Task: estimate the hybrid DFT (HSE06) result for SnZn2Zr2 (Cmmm, No. 65).
Answer: calculated band-gap energy 0.00 eV

Q: What does HISS give for PdRb2F3Cl (Amm2, No. 38)?
A: The calculated band-gap energy is 4.80 eV.

Task: estimate the hybrid DFT (HSE06) result for SnCeO4 (P4/mmm, No. 123) ((001) plane strained biaxially by -3%).
Answer: calculated band-gap energy 2.31 eV

Task: estimate the TPSSh result for tetragonal perovskite TiPbO3.
Answer: calculated band-gap energy 2.61 eV

Task: estimate the hybrid DFT (HSE06) result for CdSn2O5 (Cmcm) (on the lattice of ZnSn2O5).
Answer: calculated band-gap energy 2.54 eV

Q: What does HSE06+D3(BJ) give for In4Se3S (R3m) (+1% biaxial strain in the (0001) plane)?
A: The calculated band-gap energy is 1.05 eV.

Task: estimate the SOGGA result for InZn2Zr3 (P4/mmm, No. 123).
Answer: calculated band-gap energy 0.00 eV

Task: estimate the N12 result for MgGeN2 (R-3m) (+3% biaxial strain in the (10-10) plane, other dimensions held).
Answer: calculated band-gap energy 2.15 eV
Experiment gives MgGeN2 (Pna21) a band gap of 4.28 eV (film, optical transmittance).

Task: estimate the DFT (r2SCAN) result for InMoHf2 (P4/mmm, No. 123) (at 6 GPa).
Answer: calculated band-gap energy 0.00 eV

Task: estimate the PBEsol+DMFT result for CrMo2VO6 (R3, No. 146) (at 4 GPa).
Answer: calculated band-gap energy 0.00 eV

Q: What does B3PW91 give for GaBNAs (P-6m2, No. 187) ((0001) plane strained biaxially by -1%)?
A: The calculated band-gap energy is 0.87 eV.

Q: What does r2SCAN+SOC give for AgAu2 (C2/m)?
A: The calculated band-gap energy is 0.00 eV.